When SnTe (Fm-3m) is measured, the volume is 31.45 Å³/atom (diffraction).
Q: What does DFT-LDA give for rock-salt SnTe (No. 225)?
A: The average volume per atom is 30.8 A^3/atom.

Experimentally, unstrained O2Ti (phase not stated) has a band gap of 3.1 eV (approximate).
Q: What does r2SCANh give for tetragonal O2Ti (No. 122) (in the SnO2 lattice)?
A: The calculated band gap is 4.91 eV.

Task: estimate the DFT (PBE) result for DyCo3As2 (C2/m) (remark: 4f levels left out).
Answer: calculated band gap on the k-point mesh, which may exceed the true gap (0 if below 0.1 eV) 0.00 eV

Q: What does r2SCAN meta-GGA give for CrMoN2 (P63/mmc) (remark: doubtful: it includes the strain energy of another functional's geometry)?
A: The heat of formation is -0.52 eV per atom.

Experimentally, GaN (P63mc) has a band gap of 3.39 eV (bulk).
Task: estimate the DFT-LDA result for rhombohedral GaN (No. 166).
Answer: calculated direct gap Eg,dir 1.200 eV

Task: estimate the MACE-MPA-0 (machine-learned potential) result for ZrTa (R-3m).
Answer: heat of formation 0.25 eV per atom

Task: estimate the revTPSS result for monoclinic IrO8Ru3 (No. 12) (biaxial ε∥ = -1.5%, (001) plane).
Answer: mean density of states in a window of roughly ±0.4 eV centred on EF 0.521 states/eV per atom

Task: estimate the MACE-MPA-0 (machine-learned potential) result for orthorhombic InN8Sc6Y (No. 25) (biaxial ε∥ = -0.75%, (001) plane).
Answer: average volume per atom 12.0 A^3/atom

Q: What does DFT (PBE) give for hexagonal N2TaZr (No. 187) (-2.25% [11-20] uniaxial strain, lateral dimensions fixed)?
A: The lowest zone-centre optic mode frequency (negative when imaginary) is 138.9 cm⁻¹.

Task: estimate the HSE06@PBE result for AuAlHf2O6 (Pmm2) (at 5 GPa).
Answer: calculated direct gap Eg,dir 1.882 eV

Task: estimate the r2SCAN meta-GGA result for orthorhombic Al3Co6TaTi2 (No. 25) (biaxial ε∥ = +1%, (001) plane) (remark: doubtful).
Answer: net magnetization 0.27 μB/atom

Task: estimate the r2SCAN meta-GGA result for hexagonal Be (No. 194).
Answer: lowest zone-centre optic mode frequency (negative when imaginary) 475.5 cm⁻¹

Q: What does DFT (PBEsol) give for cubic Os3Si (No. 225)?
A: The mean density of states in a window of roughly ±0.2 eV centred on EF is 1.346 states/eV per atom and the average Fermi velocity is 2.886 10⁵ m/s.

Q: What does DFT (PBE) give for Sn3Si5C4Ge4 (Pm)?
A: The mean density of states in a window of roughly ±0.4 eV centred on EF is 0.289 states/eV per atom.

Q: What does DFT (PBEsol) give for CaF2-type NiSi2?
A: The mean density of states in a window of roughly ±0.2 eV centred on EF is 0.298 states/eV per atom and the average Fermi velocity is 6.593 10⁵ m/s.

Task: estimate the r2SCAN+D3(BJ) result for trigonal HfS4Ti (No. 156).
Answer: average volume per atom 21.0 A^3/atom